HSE gives KCa2InI6 in No. 146 a computed lowest direct band-gap energy E_dir of 3.953 eV.
GGA-PBEsol gives SrInGeH in No. 156 a minimum optical phonon frequency ω_min at the Γ point (imaginary modes negative) of 104.7 cm-1.
PET-OMat-S (machine-learned potential) predicts that Ba2IrZnO6 in Fm-3m (+1% biaxial strain in the (001) plane) (remark: not the ground state) has a V/N of 13.9 Å3/atom.
MS0 gives PtCu2Sn2 in No. 187 a heat of formation of -0.16 eV/atom.
r2SCAN+D3(BJ) gives silver aluminium sulfide in No. 156 (+0.5% biaxial strain in the (10-10) plane) a V/N of 18.1 Å3/atom. In the lab, unstrained AgAlS2 (P3m1) shows a volume of 18.14 Å³/atom (diffraction).
GFN1-xTB (tight binding) gives skippenite (Bi2Se2Te) in No. 166 a V/N of 27.3 Å3/atom. When Bi2Se2Te (R-3m) is measured, the volume is 29.43 Å³/atom (diffraction).
r2SCAN+rVV10 gives Cd4HgSeTe4 in R3m a heat of formation of -0.47 eV/atom.
PET-MAD-S 1.6 (machine-learned potential) gives In2GaAsBi2 in No. 44 a V/N of 32.6 Å3/atom.